First-principles data

With PBEsol, we obtain for TiRh2Sn (space group #139) a volume of 15.3 Å³/atom. Calculations on Sn3Mg3S5Te (space group #156) with MACE-MPA-0 (machine-learned potential) yield a volume of 30.0 Å³/atom. Experiment gives BNbO4 (I41/amd) a volume of 8.81 Å³/atom (diffraction). With HSE06, we obtain for BNbO4 (space group F-43m) a volume of 18.1 Å³/atom. In the lab, unstrained NiSi (Pnma) shows a volume of 12.09 Å³/atom (diffraction). With HSE06, we obtain for B20 nickel monosilicide (+2.4% uniaxial strain along [111]) a volume of 11.2 Å³/atom. Calculations on MgCu2GeSe4 (space group #121) (-3% uniaxial strain along [001]) with PBEsol yield a volume of 22.1 Å³/atom. In the lab, VPt2 (Immm) shows a volume of 14.39 Å³/atom (diffraction). With HISS+SOC, we obtain for VPt2 (space group I4/mmm) a volume of 14.4 Å³/atom. With PBEsol, we obtain for La2N (space group #123) a volume of 23.2 Å³/atom. Calculations on Cs3AgTe (space group #176) with WC yield a volume of 44.5 Å³/atom.